When A15-type V₃Ge is calculated with PET-OMAD-S (machine-learned potential), the volume per atom is 13.0 Å³/atom. When V3Ge (Pm-3n) is measured, the volume is 13.48 Å³/atom (diffraction).